DFT results

## CdAl2Se2Te2 (C2, no. 5), -1.5% biaxial strain in the (001) plane
HSE06@PBE results
calculated smallest direct gap: 2.315 eV

## MnO2 (I41/amd)
PBE+D3(BJ) results
remark: not the ground state
largest spin moment on one atom: 2.760 μB
energy relative to the Pnma structure: 71.83 meV/atom
observed: MnO2 (rutile, P42/mnm): ordered moment = 2.34 μB (for Mn, neutron scattering)

## MoFeB2 (molybdenum iron boride) (Pmc21, no. 26)
DFT-PBEsol results
density of states within about 0.2 eV of the Fermi level: 0.627 states/eV per atom
spin polarisation near the Fermi level: -39.11 %
largest spin moment on one atom: 1.396 μB

## CrCuSeTe (P3m1, no. 156), +0.8% uniaxial strain along [0001]
DFT-PBEsol results
volume: 18.7 Å³ per atom